{"formula": "ordered Mg₁.₅Zn₁.₅WN₄", "sg": "Pm", "case": "+3% biaxial strain parallel to (001)", "xc": "PBEsol", "atomic volume [Å³ per atom]": 12.9}
{"formula": "Ca₂SbTaO₆", "sg": "I4/m", "case": "at 4 GPa", "xc": "r2SCAN+D3(BJ)", "conduction-band effective mass [mₑ]": 0.58}
{"formula": "ZnBi2SnO6", "sg": "R3", "case": "+1.5% uniaxial strain along [11-20]", "xc": "MACE-MPA-0 (machine-learned potential)", "strain energy [meV per atom]": -0.202, "uniaxial stress (+ tensile, − compressive) [GPa]": 0.008}
{"formula": "Co₃La₂", "sg": "Cmce", "case": "under biaxial strain of +2% in the (001) plane, other dimensions fixed", "xc": "PBE", "calculated electronic band gap [eV]": 0.00}
{"formula": "NiCoFe₁₄", "sg": "Cmmm", "case": "+1% biaxial strain parallel to (001)", "xc": "PBEsol", "unit-cell edge length a [Å]": 5.648, "unit-cell parameter b [Å]": 8.003, "unit-cell parameter c [Å]": 7.854, "volumetric mass density [g cm⁻³]": 8.414, "avg. NN distance rNN [Å]": 2.413, "shortest bond length from Co to its first coordination sphere [Å]": 2.403}
{"formula": "ordered Mg₀.₅Zn₀.₅O", "sg": "Pm", "xc": "HSEsol", "calculated minimum direct band gap [eV]": 3.381, "expt.": "Mg0.5Zn0.5O (alloy, P63mc): band gap 4.5 eV (film)"}
{"formula": "RuSi₂", "sg": "Fm3̄m", "xc": "PBE", "atomic volume [Å³ per atom]": 15.3}
{"formula": "Mn2FePd3", "sg": "Cmmm", "xc": "LDA", "magnetic moment per atom [μB/atom]": 1.77}
{"formula": "TiHfCuSb₃", "sg": "Pmm2", "xc": "PBE", "remark": "doubtful: it includes the strain energy of another functional's geometry", "formation energy [eV atom⁻¹]": -0.31}
{"formula": "ordered InP₀.₂₅As₀.₇₅", "sg": "R3m", "case": "under biaxial strain of +4.5% in the (0001) plane, other dimensions fixed", "xc": "PBE+D3(BJ)", "strain energy [meV per atom]": 43.35, "average of the two in-plane principal stresses (tension taken as positive) [GPa]": 4.856}
{"formula": "monoclinic Ni₄B₃", "case": "+1% biaxial strain parallel to (100)", "xc": "vdW-DF-C09", "atomic volume [Å³ per atom]": 8.5, "expt.": "unstrained Ni4B3 (C2/c): volume 8.52 Å³/atom (diffraction)"}
{"formula": "NbSiC₂", "sg": "P6₃mc", "xc": "PBEsol", "atomic volume [Å³ per atom]": 12.1}
{"formula": "AgNbS3", "sg": "R3", "case": "R3 order with 50% unlike pairs", "xc": "MACE-MPA-0 (machine-learned potential)", "atomic volume [Å³ per atom]": 21.0}
{"formula": "CuAuBr₂", "sg": "P3m1", "xc": "PET-OMat-S (machine-learned potential)", "remark": "without LO-TO splitting", "highest-frequency Γ mode without LO–TO splitting [cm⁻¹]": 184}
{"formula": "Sn₂GeC", "sg": "P4̄m2", "xc": "PET-MAD-S 1.6 (machine-learned potential)", "atomic volume [Å³ per atom]": 21.8}
{"formula": "L21 SnFe₂V", "xc": "r2SCAN", "remark": "not the ground state; doubtful", "N(E) within ~0.2 eV of EF [states/eV per atom]": 0.839, "average vF [10⁵ m/s]": 2.549, "degree of spin polarisation around EF [%]": -57.54, "G_VRH [GPa]": 19.82, "isotropic Young's modulus in the Voigt–Reuss–Hill (VRH) scheme [GPa]": 56.66, "elastic modulus C11 [GPa]": 135.6}